Simulation summary

Calculations on rocksalt NdSb with r2SCAN+rVV10 yield an energy of formation of -1.4 eV/atom. Experimentally, it has a formation enthalpy of -58.8 kcal/mol (NaCl type). Calculations on SrMgSnF6 in Pmn21, No. 31 with r2SCAN+rVV10 yield an energy of formation of -3.5 eV/atom. Calculations on SrSeO3 in P213, No. 198 with GGA-PBE yield an energy of formation of -1.9 eV/atom. Measurements on SrSeO3 (phase not stated) find a formation enthalpy of -2.1803 eV/atom (298.15 K, reaction calorimetry). With r2SCAN+U, we obtain for Mg3V2O5 in P2, No. 3 an energy of formation of -2.7 eV/atom. With r²SCAN, we obtain for NaBa2Cd2Bi4 in Cmce an energy of formation of -0.6 eV/atom. With HSE06, we obtain for rhombohedral LaOF an energy of formation of -4.0 eV/atom. Measurements on it find a formation enthalpy of -1211 kJ/mol (powder, 298 K, oxide melt drop solution calorimetry). With r2SCAN+rVV10, we obtain for Cs5Lu3Cr2S10 in C2/m, No. 12 an energy of formation of -1.7 eV/atom. Calculations on MnFe2Co in Fm-3m, No. 225 with GGA-PBE yield an energy of formation of 0.1 eV/atom. With LDA, we obtain for LaPt6B4 in P6/mmm an energy of formation of -0.4 eV/atom. Calculations on InAsS4 in I-4 with r²SCAN yield an energy of formation of -0.3 eV/atom. With GGA-PBE, we obtain for TbSI in Cmcm, No. 63 an energy of formation of -1.8 eV/atom. With r²SCAN, we obtain for WCl4 in C2/m, No. 12 an energy of formation of -1.0 eV/atom. In experiments on it, the formation enthalpy is -443.1 kJ/mol (298 K).